DFT results

MACE-MPA-0 (machine-learned potential) run on B2 RuTi, at 4.5 GPa finished: volume = 14.3 Å³/atom; vs measured: RuTi (Pm-3m) at ambient pressure: volume 14.47 Å³/atom (diffraction)
rigid-ion Morse (force field) run on Ba2ZrSnO6 in P4/mmm, +1.5% biaxial strain in the (100) plane finished: volume = 14.7 Å³/atom
r2SCAN run on Sn₂CSi₅ in #35, -1.5% uniaxial strain along [010] finished: volume = 20.2 Å³/atom
CHGNet 0.3.0 (machine-learned potential) run on GeSi₂N₄ in #74 finished: volume = 9.1 Å³/atom
PBEsol run on Mn2O3 in Ia-3 finished: volume = 10.3 Å³/atom; vs measured: volume 10.45 Å³/atom (diffraction)
r2SCAN run on PtPb3P2 in P1 finished: volume = 25.6 Å³/atom
PBE run on ZrFe6Ge6 in P6/mmm, spins alternating (0001) planes finished: volume = 13.9 Å³/atom; vs measured: ZrFe6Ge6 (P6/mmm): volume 13.59 Å³/atom (diffraction)
PET-OMat-S (machine-learned potential) run on HfZrPtAl in F-43m finished: volume = 18.4 Å³/atom